According to HSE06@PBE, indium aluminum nitride (InAlN2) in P3m1, trigonal ([1-100]–[0001] shear strain: +1.2%) has a calculated electronic band gap of 1.24 eV. Measurements on Al0.5In0.5N (alloy, wurtzite, P63mc) find an optical gap of 2.56 eV (film, sputtered on sapphire, degenerate n-type 10^20-10^21 cm-3, Burstein-Moss shifted).
At the PBEsol level, InGaP2 in Pmn21 shows a calculated electronic band gap of 0.92 eV. Experiment gives InGaP2 (alloy, F-43m) a band gap of 1.9 eV (295 K).
According to GW (G₀W₀@PBE), cubic strontium zirconium trioxide (3 GPa) has a calculated electronic band gap of 5.01 eV.
According to LDA, Si2GeSn in Pmm2 (+1.5% shear strain between [100] and [001]) has a calculated electronic band gap of 0.00 eV.
According to PBE, indium aluminum arsenide (In2AlAs3) in I-4m2, tetragonal (using the In2AlP3 cell parameters) has a calculated electronic band gap of 0.77 eV.
At the r2SCAN level, L12 AgCu3 (biaxially strained by -2% in the (001) plane) shows a calculated electronic band gap of 0.00 eV.
At the PBE+D3(BJ) level, gold monoselenide in Fm-3m, cubic shows a calculated electronic band gap of 0.00 eV. Measurements on AuSe (α, C2/m) find a band gap of 0.6 eV (bulk).
According to HSE06@PBE, magnesium zinc chloride (MgZnCl4) in C2/m, monoclinic (biaxially strained by +3.6% in the (100) plane) has a calculated electronic band gap of 5.39 eV.